{"compound": "monoclinic Co₂PtNiSi₄", "space_group": "Pm, #6", "method": "PBEsol", "shortest bond length from Pt to its first coordination sphere [Å]": 2.378, "longest Pt bond length in the first coordination shell [Å]": 2.808}
{"compound": "tetragonal CsO2", "space_group": "I4/mmm", "method": "LDA", "cell volume per atom [Å3/atom]": 21, "experiment": "volume 24.55 Å³/atom (diffraction)"}
{"compound": "tetragonal Rb₂PbSnF₆", "space_group": "P4/mmm, #123", "system": "on the lattice of Cs2PbSnF6", "method": "mBJ", "orientationally averaged effective hole mass (harmonic average) [m₀]": 0.383}
{"compound": "LaH2F", "space_group": "P6/mmm", "method": "PBEsol", "cell volume per atom [Å3/atom]": 17}
{"compound": "tetragonal ZrTiN₂", "space_group": "P4/mmm, #123", "method": "PET-MAD-S 1.6 (machine-learned potential)", "isotropic shear modulus μ (Hill approximation) [GPa]": 142.9, "polycrystalline Young's modulus (Hill) [GPa]": 357.8, "c11 [GPa]": 419.9, "c12 [GPa]": 203.8, "c13 [GPa]": 97.87, "c33 [GPa]": 525.6}
{"compound": "LaYO3", "space_group": "P-3m1", "method": "PBE0", "calculated direct gap Eg,dir [eV]": 6.040}
{"compound": "monoclinic CoPtSi₂", "space_group": "Pm, #6", "system": "at 12 GPa", "method": "PBEsol", "unit cell dimension a [Å]": 5.180, "length of lattice vector b [Å]": 3.325, "c lattice constant [Å]": 11.56, "density ρ [g cm⁻³]": 10.35, "mean NN distance [Å]": 2.272, "shortest bond length from Pt to its first coordination sphere [Å]": 2.363}
{"compound": "InGaS2", "system": "sheet, -0.5% biaxial strain in its plane", "method": "r²SCAN", "remark": "doubtful", "orientationally averaged effective hole mass (harmonic average) [m₀]": 3.480}